Simulation summary

According to r2SCAN, Sr5Fe6O8N4 in C2 has a maximum local magnetic moment of 3.44 μ_B, a Js of 0.00 T and a FM stabilisation energy against the most favourable competing order of -628.9 meV per magnetic atom.
According to r2SCAN, Sc3Be4Ge4 in P-3m1 has a mean atomic volume of 16 Å³ per atom.
According to PBE, Ge (germanium) in P43212 has a mean atomic volume of 22 Å³ per atom. As measured, it has a volume of 20.45 Å³/atom (diffraction).
At the r2SCAN level, BaMnCuAs2 in P4/nmm shows a magnetization M of 0.0 μ_B/atom.
At the r2SCAN level, LaPtSi2 in Cmcm shows a magnetization M of 0.0 μ_B/atom.
At the r2SCAN level, BaBi2O6 in P-31m shows a calculated density of 6.87 g/cc, an energy relative to the most stable decomposition products of -20 meV/atom and a cohesive energy of the solid of 4.12 eV/atom.
At the r2SCAN+rVV10 level, NaAuTe4 in P2/c shows a magnetization M of 0.0 μ_B/atom.
At the r2SCAN level, pyrochlore Lu2Rh2O7 shows a maximum local magnetic moment of 0.55 μ_B, a Js of 0.19 T, an absolute DOS spin polarization at EF of 100 % and a FM stabilisation energy against the most favourable competing order of 21 meV per magnetic atom.
According to r2SCAN, CsCuZrS3 in Cmcm has a bulk modulus of 44 GPa.
At the r2SCAN level, Na3CoO4 in I-42m shows a formation enthalpy of -1.4 eV/atom.
At the r2SCAN level, V3ClF5 in Cmmm shows a calculated density of 3.84 g/cc, an energy relative to the most stable decomposition products of 24 meV/atom and a cohesive energy of the solid of 4.99 eV/atom.
At the r2SCAN level, LaNi4P3 in P4/mmm shows a mean atomic volume of 15 Å³ per atom.
According to PBE, Sc2Mn in I4/mcm has a magnetization M of 0.5 μ_B/atom.
According to HSE06, PtAu2Cl4 in C2/m has a theoretical minimum direct band gap of 3.31 eV.
At the r2SCAN level, LiInH4 in I-4 shows a bulk modulus of 4 GPa.
According to r2SCAN+rVV10, scheelite-type lead tungstate has a formation enthalpy of -2.1 eV/atom. In the lab, PbWO4 (I41/a) shows a formation enthalpy of -1121 kJ/mol (298 K, Kubaschewski's thermochemical tables).